First-principles data

PBEsol run on α-germanium telluride finished: lattice parameter along the a axis = 4.160 Å, cell parameter along the c axis = 10.46 Å, density = 6.365 g/cc, mean nearest-neighbour distance = 2.832 Å; vs expt.: a = 4.173, c = 10.691 Å (300 K, diffraction), density 6.2 g/cm³ (approximate)
PBE run on TiNb3Al2C2 (space group P-3m1), -1% biaxial strain in the (0001) plane finished: lattice parameter along the a axis = 3.064 Å, cell parameter along the c axis = 28.05 Å, density = 5.893 g/cc, mean nearest-neighbour distance = 2.333 Å, minimum first-shell coordination distance d_min of Ti = 2.107 Å, distance from titanium to the furthest atom in its first coordination sphere = 2.107 Å
PBE run on NaW7 (space group P-4m2), biaxially strained by +3% in the (110) plane finished: lattice parameter along the a axis = 5.073 Å, cell parameter along the c axis = 5.295 Å, density = 15.99 g/cc, mean nearest-neighbour distance = 2.613 Å, minimum first-shell coordination distance d_min of Na = 2.648 Å, distance from sodium to the furthest atom in its first coordination sphere = 3.190 Å
PBE run on ilmenite-type manganese titanate finished: lattice parameter along the a axis = 5.142 Å, cell parameter along the c axis = 14.33 Å, density = 4.579 g/cc, mean nearest-neighbour distance = 1.934 Å; vs expt.: a = 5.137 Å (ilmenite, 298 K), density 4.579 g/cm³ (X-ray density)
PBEsol run on NbReV2Zr2 (space group C2/m), biaxially strained by +1.5% in the (010) plane finished: lattice parameter along the a axis = 9.097 Å, lattice constant b = 5.177 Å, cell parameter along the c axis = 5.332 Å, density = 9.005 g/cc, mean nearest-neighbour distance = 2.761 Å, minimum first-shell coordination distance d_min of Re = 2.617 Å
PBE+D3(BJ) run on Hf2ZrSnS8 (space group P2/m) finished: lattice parameter along the a axis = 6.306 Å, lattice constant b = 3.624 Å, cell parameter along the c axis = 11.54 Å, density = 5.186 g/cc, mean nearest-neighbour distance = 2.548 Å, lattice angle β of the conventional cell = 90.80 °
PBE run on MgNb2O9PbSr2 (space group P-3m1), at a pressure of 15 GPa finished: lattice parameter along the a axis = 5.554 Å, cell parameter along the c axis = 6.804 Å, density = 6.728 g/cc, mean nearest-neighbour distance = 2.101 Å, minimum first-shell coordination distance d_min of Mg = 1.975 Å, distance from magnesium to the furthest atom in its first coordination sphere = 1.975 Å
PBEsol run on ferberite (iron tungstate) (space group P2/c), uniaxial [001] strain of -1% finished: lattice parameter along the a axis = 4.663 Å, lattice constant b = 5.676 Å, cell parameter along the c axis = 4.880 Å, density = 7.809 g/cc, mean nearest-neighbour distance = 1.894 Å, minimum first-shell coordination distance d_min of W = 1.824 Å; vs expt.: FeWO4 (P2/c): a = 4.742, b = 5.716, c = 4.971 Å (single crystal, 300 K, single-crystal XRD, on the paper's own axes); unstrained FeWO4 (ferberite, P2/c): density 7.5 g/cm³ (specific gravity)
r2SCAN run on BeS4Zn3 (space group P3m1), biaxially strained by +1% in the (11-20) plane finished: lattice parameter along the a axis = 3.735 Å, cell parameter along the c axis = 12.38 Å, density = 3.735 g/cc, mean nearest-neighbour distance = 2.255 Å, minimum first-shell coordination distance d_min of Be = 2.116 Å, distance from beryllium to the furthest atom in its first coordination sphere = 2.262 Å
PBE run on GaIn3N6Sc2 (space group P4mm), uniaxial [001] strain of +2.4% finished: lattice parameter along the a axis = 3.228 Å, cell parameter along the c axis = 14.09 Å, density = 6.652 g/cc, mean nearest-neighbour distance = 2.224 Å, minimum first-shell coordination distance d_min of Sc = 2.126 Å, distance from scandium to the furthest atom in its first coordination sphere = 2.484 Å
r2SCAN run on InMg10Tl (space group C2), biaxially strained by -2.4% in the (001) plane finished: lattice parameter along the a axis = 10.57 Å, lattice constant b = 5.374 Å, cell parameter along the c axis = 9.686 Å, density = 3.552 g/cc, mean nearest-neighbour distance = 3.090 Å, minimum first-shell coordination distance d_min of In = 3.091 Å
PBEsol run on SnGeO4 (space group P21/c), +0.5% biaxial strain in the (001) plane finished: lattice parameter along the a axis = 5.502 Å, lattice constant b = 4.660 Å, cell parameter along the c axis = 5.475 Å, density = 6.530 g/cc, mean nearest-neighbour distance = 1.919 Å, minimum first-shell coordination distance d_min of Ge = 1.874 Å